How well do first-principles methods describe Cs3Ta2AsS11 (P21/c)?

### Volume
| source | value | notes |
|---|---|---|
| r²SCAN+rVV10 | 28.18 Å³/atom | calculated |
| experiment | 27.89 Å³/atom | 100 K, diffraction |